With DFT (PBE), we obtain for Na4H3F (space group Pm-3m) a volume of 14 Å³ per atom. Calculations on MgCaS2 (space group #123) with DFT (PBE) yield a volume of 21 Å³ per atom. Experimentally, PbFBr (P4/nmm) has a volume of 22.10 Å³/atom (diffraction). With DFT (PBE), we obtain for PbFBr (space group P4/nmm) a volume of 24 Å³ per atom. With r2SCAN meta-GGA, we obtain for Heusler MgNi2In (space group Fm-3m) a volume of 14 Å³ per atom. As measured, CdSe (P63mc) at ambient pressure has a volume of 28.05 Å³/atom (diffraction). Calculations on zinc-blende CdSe (space group F-43m) (at 3 GPa) with PBE+D3 yield a volume of 27 Å³ per atom. Experimentally, Mg3Sb2 (P-3m1) at ambient pressure has a volume of 26.18 Å³/atom (diffraction). With PET-MAD-S 1.6 (machine-learned potential), we obtain for Mg3Sb2 (space group P-3m1) (at 1 GPa) a volume of 26 Å³ per atom. Experiment gives Zn2CaSb2 (P-3m1) a volume of 25.50 Å³/atom (diffraction). Calculations on Zn2CaSb2 (space group #164) with r2SCAN meta-GGA yield a volume of 26 Å³ per atom. With PBE+D3, we obtain for ZnMgO2 (space group #160) (+0.75% [11-20] uniaxial strain) a volume of 12 Å³ per atom.